compound  space group  case  theory  remark  result  experimental value
C1 Fe1 V1  P3m1, no. 156  +0.8% uniaxial deformation along [0001]  PW91  -  calculated band gap 0.00 eV  -
S1 Se1 Sn2  P4/mmm, no. 123  -1.6% uniaxial deformation along [100]  DFT-PBE  -  mean atomic volume 26.3 Å³/atom  -
VO2 (vanadium dioxide)  I4/mmm, no. 139  -  DFT-r2SCAN  -  density ρ 1.960 g/cm³; mean NN distance 1.768 Å; lattice parameter a 9.850 Å; cell parameter along the c axis 5.794 Å; ⟨d⟩ from the V site to its 4 NNs 1.769 Å  VO2 (P21/c): density 4.65 g/cm³ (specific gravity)
As1 O8 P1 Sc2  I-4m2, no. 119  +1% uniaxial deformation along [100]  SevenNet-0+D3(BJ) (machine-learned potential)  -  mean atomic volume 11.2 Å³/atom  -
Ca1 Cd1 O4 Sn2  Pm, no. 6  -  DFT (LDA)  -  ΔEf -1.84 eV per atom  -
Ti1 Zn2  P63/mmc, no. 194  -  DFT-PBE  -  near-EF spin polarization -11.86 %; largest local magnetic moment (spin contribution) 0.897 μB  -
Ga4 S2 Se1 Te1  P3m1, no. 156  -  PBE+D3(BJ)  -  ΔEf -0.54 eV per atom  -
Mo1 Se2 Te2 W1  P-6m2, no. 187  -1.2% equibiaxial strain in (0001)  MACE-MPA-0+D3(BJ) (machine-learned potential)  -  mean atomic volume 22.0 Å³/atom  -
Se6 Te4 Zr5  P3m1, no. 156  -  DFT-PBE  doubtful: it includes the strain energy of another functional's geometry  ΔEf -1.24 eV per atom  -
As2 Br1 Cl1 Zr2  -  nanosheet  DFT-r2SCAN  doubtful  valence band maximum below the vacuum level 5.24 eV  -
Ge1 O8 Ti2 Zr1  P3, no. 143  at 8 gigapascals  MACE-MPA-0 (machine-learned potential)  -  mean atomic volume 18.0 Å³/atom  -
Ge1 Pb1 Si14  P-42m, no. 111  -  GFN1-xTB (tight binding)  -  mean atomic volume 23.1 Å³/atom  -
zinc-blende InAs  F-43m  +1.5% uniaxial strain along [111]  PET-OMat-S (machine-learned potential)  -  mean atomic volume 29.9 Å³/atom  unstrained InAs (F-43m): volume 27.79 Å³/atom (diffraction)
Hf2 Mo1 Si4 Ta1  Pmm2, no. 25  -  DFT-r2SCAN  doubtful: it relaxed to a cell whose proportions differ from the given one's by over 8%  mean atomic volume 16.5 Å³/atom  -
C3 Hf1 V4  P63/mmc, no. 194  -  GFN1-xTB (tight binding)  doubtful: it relaxed to a cell whose proportions differ from the given one's by over 8%  mean atomic volume 10.8 Å³/atom  -
B4 Nb1 Sc1  Pmmm, no. 47  -  DFT-PBE  -  ΔEf -0.91 eV per atom  -
PbSiGe2  P-4m2  -1% biaxial strain in the (001) plane  DFT (LDA)  -  mean atomic volume 24.2 Å³/atom  -
GeSi5N8  I-4  -  rev-vdW-DF2  doubtful: it includes the strain energy of another functional's geometry  ΔEf -0.97 eV per atom  -
β-Pd3Mg  Pm-3m  -  DFT-PBE  -  electronic DOS in a window of about ±0.2 eV centered on the Fermi energy 1.002 states/eV per atom; isotropic shear modulus μ (Hill approximation) 39.50 GPa; modulus of elasticity (Hill average) 107.6 GPa; C11 156.7 GPa; C12 117.2 GPa; C44 62.61 GPa  -
Cr2 N7 Nb4 V1  C2/m, no. 12  -  vdW-DF-cx  doubtful: it includes the strain energy of another functional's geometry  ΔEf -1.05 eV per atom  -
O3-lithium nickel oxide  -  -  DFT-PBEsol  -  mean atomic volume 8.2 Å³/atom  -
SiO2 (silica)  C2/c, no. 15  +0.8% equibiaxial strain in (010)  DFT-PBE  -  strain-induced change in total energy 0.330 meV/atom; mean in-plane stress σ∥ (positive = tensile) 0.692 GPa  -
Ni3Si (trinickel silicide)  Fm-3m, no. 225  -  DFT (LDA)  doubtful: it includes the strain energy of another functional's geometry  ΔEf -0.41 eV per atom  Ni3Si (Pm-3m): formation enthalpy -149 kJ/mol, or -0.386 eV/atom (298 K)
O4 Ta1 Ti1  Cmmm, no. 65  -  DFT-r2SCAN  -  net spin moment 0.13 μB per atom  -
LiIrF6  R-3  -  DFT-PBEsol  doubtful  mean atomic volume 12.6 Å³/atom  volume 12.60 Å³/atom (diffraction)
Ga1 In1 S3  R-3, no. 148  -  MACE-MPA-0 (machine-learned potential)  -  bulk modulus K 79 GPa  -
Co1 Ru1 Si4  I41/amd, no. 141  -  DFT-PBE  -  calculated band gap 0.00 eV  -
O8 Ti3 Zr1  P2/m, no. 10  -2% equibiaxial strain in (010)  DFT-r2SCAN  without LO-TO splitting  top zone-centre optical mode 841 1/cm  -
Ba2 O6 Sc1 Ta1  P4/mmm, no. 123  +0.5% uniaxial deformation along [100]  rSCAN  -  mean atomic volume 14.0 Å³/atom  -
Al3NPAs  P3m1  -  MACE-MPA-0 (machine-learned potential)  without LO-TO splitting  top zone-centre optical mode 616 1/cm  -
Ag1 Al1 Te2  P-421m, no. 113  -  PET-OMat-S (machine-learned potential)  -  softest optical mode frequency at q = 0 (negative if unstable) -109.9 1/cm  -
C3 Ge1 Pb3 Sn1  Pm, no. 6  -2% equibiaxial strain in (100)  RPBE  -  electronic DOS in a window of about ±0.2 eV centered on the Fermi energy 0.175 states/eV per atom  -